First-principles data

formula & symmetry & case & expt. & method & remark & net magnetic moment μ [Bohr magnetons per atom] \\
\hline
NaAu$_{3}$MnTe$_{4}$ & P$\bar{4}$3m, no. 215 & on the lattice of NaAu3TiTe4 & - & LDA & - & 0.3 \\
Fe2Ru9Cu & P4/mmm & - & - & SCAN & doubtful & 0.1 \\
PuCo$_{2}$ & Fd$\bar{3}$m, no. 227 & - & - & rev-vdW-DF2 & doubtful: the run may have ended in a false, metastable or unconverged electronic or spin state & 0.0 \\
MnFeCo$_{3}$Pd$_{3}$ & P4mm, no. 99 & - & - & PBEsol & - & 1.5 \\
Ti2FeIr2CuGa2 & P-4m2 & P-4m2 order with 100% unlike pairs & - & optPBE-vdW & - & 0.0 \\
rhombohedral BiFeO3 & R3c & +1.8% shear strain between [1-100] and [11-20] & BiFeO3 (perovskite): saturation moment per atom 0.01 μB (in a saturating field, 5 K, weak ferromagnetism of canted antiferromagnet, epitaxial film, SQUID magnetometry) & PBEsol & - & 0.0 \\
CrB-type MnB & - & +1.6% biaxial strain in the (010) plane & unstrained MnB (Cmcm): saturation moment per atom 0.77 μB (10 K, vibrating-sample magnetometry) & vdW-DF2 & - & 0.8 \\
CoPd5 & R32 & -1% biaxial strain in the (0001) plane & - & PBEsol & - & 0.7 \\
Nb$_{2}$WReSe$_{8}$ & Pmm2, no. 25 & - & - & N12 & - & 0.0 \\
CuCo$_{2}$IO$_{6}$ & R3, no. 146 & - & - & r2SCAN & - & 0.4 \\
PtNO$_{2}$F$_{6}$ & Cmmm, no. 65 & +0.8% uniaxial strain along [010] & - & r2SCAN+D3(BJ) & - & 0.1 \\
HgMn$_{2}$Zn$_{2}$STe$_{4}$ & P1, no. 1 & - & - & B1WC & - & 1.0 \\
FeIr$_{6}$Cu & P4/mmm, no. 123 & -2.4% uniaxial strain along [110] & - & rVV10 & - & 0.4 \\
Cs2FeBrF6 & I4/mmm & -2.4% uniaxial strain along [110] & - & r2SCAN & - & 0.5 \\
Hf$_{2}$MnPt$_{9}$ & P4/mmm, no. 123 & spins alternating (100) planes & - & PBEsol & - & 0.0 \\
Ba$_{3}$RuFe$_{2}$O$_{9}$ & P$\bar{3}$m1, no. 164 & - & - & LDA & - & 0.6 \\
CuCrO2 & P63/mmc & spins 90° spiral & - & LDA+U & - & 0.0 \\
MnPbSb$_{2}$O$_{8}$ & Cmmm, no. 65 & on the lattice of MnSnSb2O8 & - & HSE06 & - & 0.4 \\
Co$_{3}$AgAl$_{4}$ & P3m1, no. 156 & on the lattice of Co3CuAl4 & - & PBEsol & - & 0.4 \\
Ta2WVSe8 & P3m1 & - & - & r2SCAN+rVV10 & doubtful & 0.1 \\
Ba$_{2}$RuPbS$_{6}$ & P4/mmm, no. 123 & - & - & WC & - & 0.3 \\
FeCo$_{2}$Se$_{4}$ & C2/m, no. 12 & - & - & optB88-vdW & - & 0.4 \\
VFe$_{3}$ & Pm$\bar{3}$n, no. 223 & - & - & r2SCAN & doubtful & 1.4 \\
BaV$_{3}$O$_{8}$ & C2/m, no. 12 & +1% biaxial strain in the (001) plane & - & HSE06 & - & 0.1 \\
BaNdV$_{2}$O$_{5}$ & P4/mmm, no. 123 & - & - & PBEsol+SOC & - & 0.4 \\
IrNi12Ga3 & P4/mmm & - & - & PBEsol & - & 0.2 \\
Mg3MnO4 & Cmmm & on the lattice of Mg3CuO4 & - & PBEsol & - & 0.6 \\
FeCoB$_{2}$ & Amm2, no. 38 & - & - & AM05 & - & 0.2 \\
LuMn$_{2}$Sn$_{2}$ & I4/mmm, no. 139 & -1.5% biaxial strain in the (100) plane & - & r2SCAN & not the ground state & 0.0 \\
Co$_{5}$WSi$_{4}$ & P4/mmm, no. 123 & - & - & TM & - & 0.4 \\
PbMnWO6 & P312 & spins up-up-down-down & - & HSE12s & - & 0.0 \\
CuNi$_{2}$In & I$\bar{4}$m2, no. 119 & on the lattice of PtNi2In & - & optB86b-vdW+SOC & - & 0.0 \\